Simulation summary

PBE0 gives rhombohedral dibismuth tritelluride (using the r2SCAN-rVV10 relaxed structure) a theoretical lowest direct bandgap of 1.38 eV. Experiment gives it a smallest direct gap of 0.18 eV.
r2SCAN predicts that Pb3BiV3O12 (Cc) has a volume per atom of 17 Å^3/atom.
vdW-DF3-opt2 gives B1 silver monobromide a transverse optical phonon frequency at the Γ point of 87.4 1/cm. Experimentally, it has a zone-centre TO phonon of 79 cm⁻¹ (NaCl type).
PBE0 gives spinel zinc chromite (geometry: r2SCAN+U) a theoretical energy gap of 5.4 eV.
PBE gives PtAs2 (Pa-3) an a-axis length of 6.062 Å. Experimentally, it has a = 5.957 Å (pyrite).
B3LYP predicts that osmium diselenide (Pa-3) has a volume per atom of 18 Å^3/atom. Measurements on it find a volume of 17.52 Å³/atom (diffraction).
r2SCAN predicts that anglesite (plumbous sulfate) (Pnma) has a ΔE_f of -1.6 eV atom⁻¹. Experiment gives PbSO4 (Pnma) a formation enthalpy of -219.9 kcal/mol (BaSO4 type, 298 K).
vdW-DF-cx gives Magnéli phase tetratitanium heptaoxide a Ti spin moment of 0.23 μ_B.
r2SCANh predicts that ZnAs2 (P21/c) (on the r2SCAN structure) has a theoretical lowest direct bandgap of 0.95 eV. Experiment gives it a band gap of 0.9 eV (298 K).
r2SCAN+rVV10 predicts that Ba2YTaO6 (Fm-3m) has a theoretical lowest direct bandgap of 4.01 eV. Experimentally, it has a band gap of 4.6 eV (powder, diffuse reflectance).
SCAN gives anatase titanium(IV) oxide (remark: without LO-TO splitting) a highest optical phonon frequency at Γ of 634 1/cm. Experimentally, TiO2 (I41/amd) has a highest zone-centre phonon of 639 cm⁻¹ (anatase, powder, Raman).
PBEsol predicts that Ag2Mo2O7 (P-1) has a volume per atom of 13 Å^3/atom. Experimentally, it has a volume of 13.37 Å³/atom (diffraction).
PBE predicts that BaV6O11 (P63/mmc) has an elastic tensor component C33 of 265 GPa, an elastic tensor component C44 of 87.9 GPa and an elastic tensor component C66 of 93.3 GPa.
HSE06+D3 predicts that Zr5Pb3 (P63/mcm) has an a-axis length of 8.451 Å and a lattice parameter c of 5.725 Å. In the lab, it shows a = 8.529, c = 5.852 Å (diffraction).
BEEF-vdW gives KYbSiS4 (P21) an Yb spin moment of 0.52 μ_B.
optB86b-vdW gives Cr5Si3 (I4/mcm) a magnetic moment of 0.0 Bohr magnetons per atom.
HSE06 predicts that RbSb (P212121) (using the r2SCAN-rVV10 relaxed structure) has a theoretical energy gap of 1.1 eV. When it is measured, the band gap is 0.88 eV.
r2SCANh gives PrFe4P12 (Im-3) (remark: 4f moments left out) a Fe spin moment of 0.16 μ_B.
vdW-DF-cx gives Ag2Nb(S2)(P2S6) (Pnma) a volume per atom of 21 Å^3/atom. In experiments on Ag2Nb(S2)(P2S6) (Pnma), the volume is 20.92 Å³/atom (diffraction).
HSE06 predicts that Pt2Al3 (P-3m1) has a volume per atom of 16 Å^3/atom.
r2SCAN+D4 predicts that TbPO4 (I41/amd) has a bulk modulus B of 158 GPa.
TASK gives orthorhombic I (Cmce) (on the r2SCAN+rVV10 structure) a theoretical energy gap of 1.4 eV. When it is measured, the band gap is 1.3 eV.
MS2 gives CuAu-I-type platinum manganese (remark: in its own antiferromagnetic order) a magnetic moment of 0.0 Bohr magnetons per atom.
B3LYP predicts that bismuth zinc oxyborate (Pba2) has a rigidity modulus μ of the isotropic aggregate of 48.5 GPa, an effective isotropic Young modulus Y of 123 GPa, a ν_iso of 0.266, an elastic tensor component C11 of 159 GPa, an elastic tensor component C12 of 48.0 GPa and an elastic tensor component C13 of 57.7 GPa.